Calculated properties

MgZn2O3 (I-4m2, No. 119), (001) biaxial strain, ε = -2.4%
functional: revPBE
volume: 12 Å³/atom

KZn2Ga (F-43m, No. 216)
functional: PBEsol
volume: 21 Å³/atom

CaFe2B2O6 (I4/mcm, No. 140)
functional: PBE+U
volume: 13 Å³/atom

HfWN2 (P3m1, No. 156)
functional: PBEsol
volume: 13 Å³/atom

Fe7Ru (P-6m2, No. 187), at 16 GPa
functional: r2SCAN
volume: 10 Å³/atom

MgCrF5 (C2/c, No. 15)
functional: PBE+U
volume: 13 Å³/atom

K6ZnSe4 (P6_3mc, No. 186), (0001) biaxial strain, ε = -0.75%
functional: r2SCAN
volume: 32 Å³/atom

Ba3ZrTi2Se9 (P4mm)
functional: SevenNet-l3i5 (machine-learned potential)
volume: 28 Å³/atom

CdHg5S6 (P1)
functional: PBEsol
volume: 23 Å³/atom

Zn5S3SeTe (Imm2, No. 44)
functional: PET-OMat-S+D3(BJ) (machine-learned potential)
volume: 22 Å³/atom

Al3SbPAs (P3m1, No. 156)
functional: PET-OMAD-S+D3(BJ) (machine-learned potential)
volume: 23 Å³/atom

aluminum tantalate (Cmc2_1, No. 36)
functional: SevenNet-0 (machine-learned potential)
volume: 12 Å³/atom
expt.: AlTaO4 (C2/m): volume 11.73 Å³/atom (diffraction)

NbTi3Si8 (Pmm2, No. 25), [100] axis strained uniaxially by +2%
functional: PBEsol
volume: 14 Å³/atom

nevskite (bismuth monoselenide), (0001) biaxial strain, ε = +0.5%
functional: GFN1-xTB (tight binding)
volume: 27 Å³/atom
expt.: unstrained BiSe (Fm-3m): volume 26.87 Å³/atom (diffraction)

cubic germanium selenide
functional: r2SCAN
volume: 22 Å³/atom
expt.: GeSe (Pnma): volume 22.57 Å³/atom (diffraction)

chromium(II) selenide (P6_3/mmc, No. 194)
functional: LAK
volume: 19 Å³/atom
expt.: volume 17.69 Å³/atom (diffraction)

ordered MgS0.2Se0.8 (I-4m2, No. 119)
functional: WC
volume: 26 Å³/atom

Mo6O (P-31m, No. 162)
functional: WC
volume: 14 Å³/atom

rock-salt HfN (Fm-3m)
functional: PBE
volume: 12 Å³/atom
expt.: volume 11.53 Å³/atom (diffraction)

Pb2FeNbO6 (P4/mmm)
functional: PET-OMat-S (machine-learned potential)
remark: not the ground state
volume: 13 Å³/atom

WMn2Sn (Fm-3m), +1.2% biaxial strain in the (001) plane
functional: PET-MAD-S 1.6 (machine-learned potential)
volume: 14 Å³/atom
expt.: unstrained WMn2Sn (Fm-3m): volume 15.75 Å³/atom (diffraction)

ordered In0.75Ga0.25N (Pm, No. 6), [010] axis strained uniaxially by -0.8%
functional: PET-OMat-S (machine-learned potential)
volume: 15 Å³/atom

ordered Sc0.5In0.5N (R-3m, No. 166)
functional: MACE-MPA-0 (machine-learned potential)
volume: 12 Å³/atom

PbBi5 (P-62m, No. 189), at 1.5 GPa
functional: PBE+D3
volume: 31 Å³/atom

ordered Sc0.75Al0.25N (P4/mmm, No. 123), [110] axis strained uniaxially by -1.2%
functional: PBEsol
volume: 10 Å³/atom

TlAgSe (P4/mmm, No. 123), at 15 GPa
functional: SevenNet-0 (machine-learned potential)
volume: 23 Å³/atom
expt.: TlAgSe (Pnma) at ambient pressure: volume 25.11 Å³/atom (diffraction)

defect chalcopyrite zinc indium selenide
functional: PET-MAD-S 1.6+D3(BJ) (machine-learned potential)
volume: 27 Å³/atom
expt.: volume 26.60 Å³/atom (diffraction)

Y2InN3 (P-3m1, No. 164)
functional: PET-OMat-S (machine-learned potential)
volume: 14 Å³/atom

Hf2Ta3C5 (R-3m)
functional: PBEsol
volume: 11 Å³/atom

TaSiC2 (R3m, No. 160)
functional: PBEsol
volume: 12 Å³/atom

PdNi3GeSi3 (Pm, No. 6)
functional: PBE
volume: 13 Å³/atom

Ni3Pt (Fm-3m, No. 225)
functional: MACE-MPA-0 (machine-learned potential)
volume: 12 Å³/atom